Computed values

| Crystal | Space group | Case | observed | Theory | Result |
|---|---|---|---|---|---|
| tetragonal GeO$_{2}$ | - | - | shear modulus 150.9 GPa (rutile, 293 K, Hill average of single-crystal elastic constants, ultrasonic pulse), Young's modulus 378 GPa (tetragonal), C11 337.2 GPa (single crystal, ultrasonics), C12 188.2 GPa (single crystal, ultrasonics), C13 187.4 GPa (single crystal, ultrasonics), C33 599.4 GPa (rutile structure, 298 K) | PET-OMAD-S (machine-learned potential) | G$_{Hill}$ 128.0 GPa; Young's modulus (Voigt–Reuss–Hill average) 323.4 GPa; c$_{11}$ 281.3 GPa; c$_{12}$ 181.1 GPa; c$_{13}$ 164.6 GPa; c$_{33}$ 528.9 GPa |
| cubic Mg$_{3}$ZnTe$_{4}$ | P-43m, cubic | - | - | PET-OMAD-S (machine-learned potential) | G$_{Hill}$ 13.03 GPa; Young's modulus (Voigt–Reuss–Hill average) 35.02 GPa; frequency of the highest optical mode at Γ in the computed cell 266.9 1/cm; alloy formation enthalpy from the F-43m parent compounds ZnTe and MgTe 12.15 meV/atom; Hill-averaged Poisson ratio 0.344; polycrystalline longitudinal sound velocity 3.605 km s⁻¹ |
| chalcopyrite CuTlSe$_{2}$ | - | - | - | PET-OMAD-S (machine-learned potential) | G$_{Hill}$ 18.04 GPa; Young's modulus (Voigt–Reuss–Hill average) 48.80 GPa; c$_{11}$ 67.55 GPa; c$_{12}$ 47.98 GPa; c$_{13}$ 48.95 GPa; c$_{33}$ 69.38 GPa |
| delafossite CuAlO2 | R-3m | at 6 GPa | - | PET-OMAD-S (machine-learned potential) | G$_{Hill}$ 77.72 GPa; Young's modulus (Voigt–Reuss–Hill average) 206.9 GPa; c$_{11}$ 328.4 GPa; c$_{12}$ 95.95 GPa; c$_{13}$ 108.7 GPa; c$_{33}$ 629.3 GPa |
| rhombohedral ScGaN$_{2}$ | R-3m, rhombohedral | - | - | DFT-PBEsol | G$_{Hill}$ 105.9 GPa; Young's modulus (Voigt–Reuss–Hill average) 273.7 GPa; c$_{11}$ 429.8 GPa; c$_{12}$ 137.3 GPa; c$_{13}$ 103.2 GPa |
| monoclinic SiO$_{2}$ | Cc, monoclinic | - | SiO2 (amorphous): Poisson's ratio 0.17 (glass), transverse speed of sound 3765 m/s (293 K, fused quartz); SiO2 (amorphous, fused quartz): Young's modulus 72.4 GPa; SiO2 (amorphous, vitreous): shear modulus 31 GPa (298 K); SiO2 (quartz, P3121): longitudinal speed of sound 6.04 km/s | DFT-PBEsol | G$_{Hill}$ 21.20 GPa; Young's modulus (Voigt–Reuss–Hill average) 44.44 GPa; Hill-averaged Poisson ratio 0.048; polycrystalline longitudinal sound velocity 4.562 km s⁻¹; transverse wave speed c$_{T}$ in a polycrystalline solid 3.143 km s⁻¹ |
| orthorhombic RuOsAl$_{4}$ | Cmmm, orthorhombic | - | - | DFT-PBEsol | G$_{Hill}$ 139.1 GPa; Young's modulus (Voigt–Reuss–Hill average) 335.7 GPa; frequency of the highest optical mode at Γ in the computed cell 457.5 1/cm; alloy formation enthalpy from the I4/mmm parent compounds OsAl$_{2}$ and RuAl$_{2}$ -1.497 meV/atom; Hill-averaged Poisson ratio 0.206; polycrystalline longitudinal sound velocity 6.837 km s⁻¹ |
| rhombohedral CdHgTe$_{2}$ | R3m, rhombohedral | - | - | DFT-PBEsol | G$_{Hill}$ 13.80 GPa; Young's modulus (Voigt–Reuss–Hill average) 37.32 GPa; c$_{11}$ 64.79 GPa; c$_{12}$ 33.01 GPa; c$_{13}$ 28.64 GPa; c$_{33}$ 67.91 GPa |
| KYO2 | R-3m | on the lattice of KLaO2 | - | BLYP | G$_{Hill}$ 32.03 GPa; Young's modulus (Voigt–Reuss–Hill average) 75.22 GPa; c$_{11}$ 110.1 GPa; c$_{12}$ 21.94 GPa; c$_{13}$ 3.56 GPa |
| tetragonal K$_{2}$PdBr$_{4}$ | P4/mmm, tetragonal | - | - | DFT-PBEsol | G$_{Hill}$ 7.02 GPa; Young's modulus (Voigt–Reuss–Hill average) 17.68 GPa; c$_{11}$ 27.36 GPa; c$_{12}$ 4.88 GPa; c$_{13}$ 6.56 GPa |
| tetragonal InBAs$_{2}$ | P-4m2, tetragonal | - | - | DFT-PBEsol | G$_{Hill}$ 43.03 GPa; Young's modulus (Voigt–Reuss–Hill average) 110.0 GPa; c$_{11}$ 140.2 GPa; c$_{12}$ 38.36 GPa; c$_{13}$ 58.91 GPa; c$_{33}$ 155.0 GPa |
| Heusler HfCu$_{2}$Al | Fm-3m, cubic | - | - | PET-OMAD-S (machine-learned potential) | G$_{Hill}$ 42.52 GPa; Young's modulus (Voigt–Reuss–Hill average) 115.3 GPa; c$_{11}$ 167.5 GPa; c$_{12}$ 116.3 GPa; c$_{44}$ 59.74 GPa; Hill-averaged Poisson ratio 0.356 |
| tetragonal B$_{3}$As$_{2}$Sb | I-4m2, tetragonal | - | - | DFT (LDA) | G$_{Hill}$ 116.7 GPa; Young's modulus (Voigt–Reuss–Hill average) 269.1 GPa; c$_{11}$ 297.0 GPa; c$_{12}$ 22.51 GPa; c$_{13}$ 67.48 GPa |
| fluorite-type AuAl$_{2}$ | - | - | - | PET-OMAD-S (machine-learned potential) | G$_{Hill}$ 36.28 GPa; Young's modulus (Voigt–Reuss–Hill average) 97.28 GPa; c$_{11}$ 133.2 GPa; c$_{12}$ 85.83 GPa; c$_{44}$ 48.32 GPa; Hill-averaged Poisson ratio 0.340 |
| zinc blende BP | - | - | shear modulus 136 GPa, Young's modulus 324 GPa, C11 354 GPa (single crystal, picosecond interferometry at room temperature), C12 100 GPa (293 K), C44 160 GPa (293 K), Poisson's ratio 0.15 (polycrystal, derived from nanoindentation modulus and X-ray bulk modulus) | DFT-PBEsol | G$_{Hill}$ 163.6 GPa; Young's modulus (Voigt–Reuss–Hill average) 371.2 GPa; c$_{11}$ 346.2 GPa; c$_{12}$ 80.78 GPa; c$_{44}$ 188.2 GPa; Hill-averaged Poisson ratio 0.135 |
| rhombohedral NaInS$_{2}$ | R-3m, rhombohedral | - | - | PET-OMAD-S (machine-learned potential) | G$_{Hill}$ 29.20 GPa; Young's modulus (Voigt–Reuss–Hill average) 72.78 GPa; Hill-averaged Poisson ratio 0.246; polycrystalline longitudinal sound velocity 4.635 km s⁻¹; transverse wave speed c$_{T}$ in a polycrystalline solid 2.690 km s⁻¹; Debye temperature Θ$_{D}$ from the average sound velocity 323.3 K |
| hexagonal VB$_{2}$ | - | under 10 GPa | VB2 (P6/mmm) at ambient pressure: Young's modulus 510 GPa | PET-OMAD-S (machine-learned potential) | G$_{Hill}$ 248.0 GPa; Young's modulus (Voigt–Reuss–Hill average) 579.1 GPa; c$_{11}$ 672.0 GPa; c$_{12}$ 129.3 GPa; c$_{13}$ 139.9 GPa; c$_{33}$ 478.4 GPa |
| rock-salt HfC | Fm-3m | at 8 GPa | HfC (B1 NaCl, Fm-3m) at ambient pressure: C12 114 GPa (298 K), C44 180 GPa (298 K); HfC (Fm-3m) at ambient pressure: shear modulus 195 GPa (room-temperature experiment of Brown et al. 1966), Young's modulus 480 GPa (ceramic), C11 500 GPa, Poisson's ratio 0.17 (298 K) | PET-OMAD-S (machine-learned potential) | G$_{Hill}$ 173.3 GPa; Young's modulus (Voigt–Reuss–Hill average) 427.3 GPa; c$_{11}$ 595.0 GPa; c$_{12}$ 101.7 GPa; c$_{44}$ 136.5 GPa; Hill-averaged Poisson ratio 0.232 |
| InGaAsP3 | P3m1 | - | - | PET-OMAD-S (machine-learned potential) | G$_{Hill}$ 22.02 GPa; Young's modulus (Voigt–Reuss–Hill average) 59.08 GPa; c$_{11}$ 102.5 GPa; c$_{12}$ 66.62 GPa; c$_{13}$ 35.54 GPa; c$_{33}$ 87.93 GPa |
| tetragonal Rh$_{3}$Ag | P4/mmm, tetragonal | - | - | MACE-MPA-0 (machine-learned potential) | G$_{Hill}$ 75.44 GPa; Young's modulus (Voigt–Reuss–Hill average) 197.1 GPa; c$_{11}$ 333.6 GPa; c$_{12}$ 78.41 GPa; c$_{13}$ 125.1 GPa; c$_{33}$ 217.8 GPa |
| ScInAl2N4 | P4mm | - | - | DFT-PBEsol | G$_{Hill}$ 140.8 GPa; Young's modulus (Voigt–Reuss–Hill average) 344.5 GPa; c$_{11}$ 427.5 GPa; c$_{12}$ 59.96 GPa; c$_{13}$ 136.1 GPa |
| cubic Na$_{3}$LiI$_{4}$ | Pm-3m, cubic | - | - | DFT-PBEsol | G$_{Hill}$ 10.01 GPa; Young's modulus (Voigt–Reuss–Hill average) 25.36 GPa; frequency of the highest optical mode at Γ in the computed cell 140.4 1/cm; Hill-averaged Poisson ratio 0.267; polycrystalline longitudinal sound velocity 2.852 km s⁻¹; transverse wave speed c$_{T}$ in a polycrystalline solid 1.608 km s⁻¹ |
| tetragonal Ti$_{4}$CN$_{3}$ | P4/mmm, tetragonal | - | - | PET-OMAD-S (machine-learned potential) | G$_{Hill}$ 174.8 GPa; Young's modulus (Voigt–Reuss–Hill average) 431.3 GPa; c$_{11}$ 495.1 GPa; c$_{12}$ 202.8 GPa; c$_{13}$ 116.3 GPa; c$_{33}$ 572.3 GPa |
| CaRh2P2 | I4/mmm | - | - | PET-OMAD-S (machine-learned potential) | G$_{Hill}$ 76.16 GPa; Young's modulus (Voigt–Reuss–Hill average) 193.4 GPa; c$_{11}$ 225.4 GPa; c$_{12}$ 94.48 GPa; c$_{13}$ 96.25 GPa; c$_{33}$ 237.5 GPa |
| tetragonal InAl$_{3}$P$_{4}$ | I-42m, tetragonal | - | - | PET-OMAD-S (machine-learned potential) | G$_{Hill}$ 37.88 GPa; Young's modulus (Voigt–Reuss–Hill average) 97.84 GPa; c$_{11}$ 111.5 GPa; c$_{12}$ 61.62 GPa; c$_{13}$ 61.56 GPa; c$_{33}$ 111.2 GPa |
| rhombohedral AlBN$_{2}$ | R3m, rhombohedral | - | - | DFT-PBEsol | G$_{Hill}$ 141.5 GPa; Young's modulus (Voigt–Reuss–Hill average) 357.9 GPa; c$_{11}$ 435.1 GPa; c$_{12}$ 174.6 GPa; c$_{13}$ 100.6 GPa |
| tetragonal B$_{2}$AsN | P-4m2, tetragonal | - | - | PET-OMAD-S (machine-learned potential) | G$_{Hill}$ 135.1 GPa; Young's modulus (Voigt–Reuss–Hill average) 329.5 GPa; frequency of the highest optical mode at Γ in the computed cell 948.7 1/cm; alloy formation enthalpy from the F-43m parent compounds BN and BAs 710.2 meV/atom; Hill-averaged Poisson ratio 0.220; polycrystalline longitudinal sound velocity 8.823 km s⁻¹ |
| rock salt KF | - | - | shear modulus 16.4 GPa (single crystal, Voigt-Reuss-Hill average of single-crystal constants), Young's modulus 41 GPa, C11 65.6 GPa (single crystal, 300 K), C12 14.6 GPa (single crystal, 300 K), C44 12.32 GPa (cubic, single crystal, 295 K) | PET-OMAD-S (machine-learned potential) | G$_{Hill}$ 17.92 GPa; Young's modulus (Voigt–Reuss–Hill average) 45.14 GPa; c$_{11}$ 66.08 GPa; c$_{12}$ 13.94 GPa; c$_{44}$ 13.88 GPa; frequency of the highest optical mode at Γ in the computed cell 195.6 1/cm |
| cubic SrBi$_{3}$ | Pm-3m, cubic | - | - | PET-OMAD-S (machine-learned potential) | G$_{Hill}$ 18.44 GPa; Young's modulus (Voigt–Reuss–Hill average) 48.93 GPa; c$_{11}$ 63.77 GPa; c$_{12}$ 38.74 GPa; c$_{44}$ 23.91 GPa; Hill-averaged Poisson ratio 0.327 |
| cubic SnTe | - | - | shear modulus 20.8 GPa (isotropic average of measured elastic constants), Young's modulus 51.2 GPa (ultrasonic pulse echo), C11 109.3 GPa (298 K), C12 2.1 GPa (cubic, 293 K), C44 9.69 GPa (298 K), Poisson's ratio 0.267 (isotropic average of measured elastic constants) | DFT-PBEsol | G$_{Hill}$ 30.54 GPa; Young's modulus (Voigt–Reuss–Hill average) 75.57 GPa; c$_{11}$ 137.3 GPa; c$_{12}$ 3.18 GPa; c$_{44}$ 16.90 GPa; Hill-averaged Poisson ratio 0.237 |
| NaCl-type NaH | - | under 12 GPa | - | DFT-PBE | G$_{Hill}$ 33.77 GPa; Young's modulus (Voigt–Reuss–Hill average) 86.02 GPa; c$_{11}$ 128.1 GPa; c$_{12}$ 30.96 GPa; c$_{44}$ 26.39 GPa |
| tetragonal Ir$_{2}$CuAl | P4/mmm, tetragonal | - | - | PET-OMAD-S (machine-learned potential) | G$_{Hill}$ 100.1 GPa; Young's modulus (Voigt–Reuss–Hill average) 262.4 GPa; c$_{11}$ 396.2 GPa; c$_{12}$ 105.5 GPa; c$_{13}$ 192.3 GPa; c$_{33}$ 312.6 GPa |